Computed values

In experiments on SnSe2 (P-3m1), the volume is 25.64 Å³/atom (diffraction). Calculations on SnSe2 (space group Pbcn) with DFT-LDA yield a volume of 25.4 Å³/atom.
With r2SCAN+SOC, we obtain for monoclinic Ca4YScSe6 (space group C2/m) a volume of 24.4 Å³/atom.
With GGA-PBEsol, we obtain for tetragonal Ca4AsS2Cl (space group I4/mmm) (remark: doubtful) a mean high-frequency relative permittivity of 6.072 and an orientationally averaged refractive index in the long-wavelength limit of 2.464.
Calculations on rhombohedral La2PtTe (space group R-3m) with HSE03 yield a softest optical mode frequency at q = 0 (negative if unstable) of 69.20 cm^-1.
Calculations on stannite-type CZGSe (under biaxial strain of -1% in the (001) plane) with GGA-PBEsol yield a softest optical mode frequency at q = 0 (negative if unstable) of 59.09 cm^-1.
With GGA-PBEsol, we obtain for WMoSi2 (space group P-6m2) a softest optical mode frequency at q = 0 (negative if unstable) of 173.0 cm^-1, a 300 K lattice-scattering resistivity in the basal plane of 18.13 μΩ-cm, a phonon-limited electrical resistivity ρc at 300 K of 12.11 μΩ-cm, an EPC constant λ of 0.219 and an electronic mean free path at T = 300 K of 11.79 nm.
Calculations on rhombohedral Ba2PtGa (space group R3m) with TM (remark: doubtful: it includes the strain energy of another functional's geometry) yield a ΔHf of -0.56 eV/atom.
With PET-MAD-S 1.6 (machine-learned potential), we obtain for orthorhombic MgGePAs (space group I212121) a volume of 23.4 Å³/atom.
Calculations on monoclinic BiGaS3 (space group P21/m) with r2SCAN0 yield a computed direct band gap of 3.362 eV.
Calculations on monoclinic Ga3Al2N4As (space group Cm) with DFT-LDA yield a density of states within about 0.2 eV of the Fermi energy of 0.041 states/eV per atom.
With PET-OMat-S (machine-learned potential), we obtain for tetragonal Ir4Ni (space group I4/m) a compression modulus of 303 GPa.
Calculations on trigonal Ga2BP3 (space group P3m1) (under biaxial strain of -2.25% in the (0001) plane) with GGA-PBEsol (remark: without LO-TO splitting) yield a top zone-centre optical mode of 720 cm^-1.
Calculations on TaNb5Ru2 (space group I4/mmm) with PET-OMat-S (machine-learned potential) yield a ΔHf of -0.18 eV/atom.
Calculations on CO (space group Pnma) with r2SCAN+rVV10 yield a computed direct band gap of 6.025 eV.
Calculations on orthorhombic TaMoW6 (space group Cmmm) with r2SCAN meta-GGA yield a density of states within about 0.2 eV of the Fermi energy of 0.388 states/eV per atom.
Calculations on orthorhombic SrTiSi2O7 (space group Cmcm) with GGA-PBEsol yield a computed band gap of 3.80 eV.
With r2SCAN meta-GGA, we obtain for GaAl4Sb5 (space group Imm2) a softest optical mode frequency at q = 0 (negative if unstable) of 53.45 cm^-1, a lattice thermal conductivity at 300 K, averaged over x, y and z of 38.03 W m⁻¹ K⁻¹ and an orientation-averaged phonon thermal conductivity at 300 K for isotopically pure material of 38.89 W m⁻¹ K⁻¹.
With MACE-MPA-0 (machine-learned potential), we obtain for rhombohedral Au2SnSb (space group R-3m) a softest optical mode frequency at q = 0 (negative if unstable) of 70.61 cm^-1.
Calculations on orthorhombic Ga3PAsSb (space group C222) with HSE06 hybrid DFT yield a computed direct band gap of 0.974 eV and a harmonic average of the effective mass of holes over crystal directions of 0.146 m_0.
With HSE12s, we obtain for Hf2V3Cr (space group R-3m) a computed band gap of 0.00 eV.
Calculations on cubic NbPd2Sn (space group Fm-3m) with WC yield a computed band gap of 0.00 eV.
Calculations on Sr6SnS8 (space group Fm-3m) with r2SCAN meta-GGA (remark: without LO-TO splitting) yield a top zone-centre optical mode of 264 cm^-1.
With r2SCAN meta-GGA, we obtain for Ta2NbWRu2 (space group Cmmm) a ΔHf of -0.31 eV/atom.
Calculations on trigonal Zn6S3Se2Te (space group P3m1) (under biaxial strain of +1.5% in the (0001) plane) with Stillinger-Weber (force field) (remark: without LO-TO splitting) yield a top zone-centre optical mode of 442 cm^-1.